DFT results

r2SCAN+rVV10 predicts that TiSi₂O₆ in C2 (remark: doubtful) has a conduction-band effective mass of 7.51 m₀.

PBE predicts that RuNbO4 in Cmmm (remark: doubtful: it includes the strain energy of another functional's geometry) has an E_f of -1.81 eV per atom.

PBE gives ordered Zr₀.₅Ti₀.₅O₂ in P2₁/m (under 10 GPa) a theoretical bandgap energy of 2.95 eV. When Zr0.5Ti0.5O2 (alloy, Pbcn) at ambient pressure is measured, the band gap is 3.65 eV (diffuse reflectance at room temperature).

PBE predicts that ordered TiSi₀.₇₅Ge₀.₂₅ in P2/m (under uniaxial strain of +1.5% in the [100] direction, other dimensions fixed) has an average nearest-neighbor distance ⟨d_NN⟩ of 2.621 Å, a shortest Si nearest-neighbour distance of 2.597 Å and a longest Si bond length in the first coordination shell of 3.074 Å.

LDA predicts that La₂NiTiO₆ in P4/mmm has a theoretical bandgap energy of 0.00 eV.

EAM (force field) predicts that Al₂Cu in I4/mmm (uniaxially strained by -2% along [100]) has an E_strained − E_unstrained of 3.662 meV per atom and a uniaxial stress (tension positive) of -4.484 GPa.

r2SCAN predicts that a two-dimensional (2D) nanosheet of MnFeP₂Se₆ (using the MnFeP₂S₆ cell parameters) has an electron affinity of 3.88 eV.

LDA predicts that PtTe₂ in P3̄m1 (remark: doubtful) has a ⟨v_F⟩ of 5.614 10⁵ m/s.

PBEsol gives W₂MoC₃ in P6̄m2 (under uniaxial strain of +2% in the [112̄0] direction, other dimensions fixed) a theoretical bandgap energy of 0.00 eV.

PBEsol predicts that ZrGeO₄ in Cmmm has a static dielectric constant κ of 24.4.

PBE gives CrVO4 in P-421m (+2.4% biaxial strain in the (100) plane, other dimensions held) a total magnetic moment per atom of 0.50 μ_B/atom.

TPSS predicts that MgLaInO₄ in I4mm has a conduction-band effective mass of 0.28 m₀.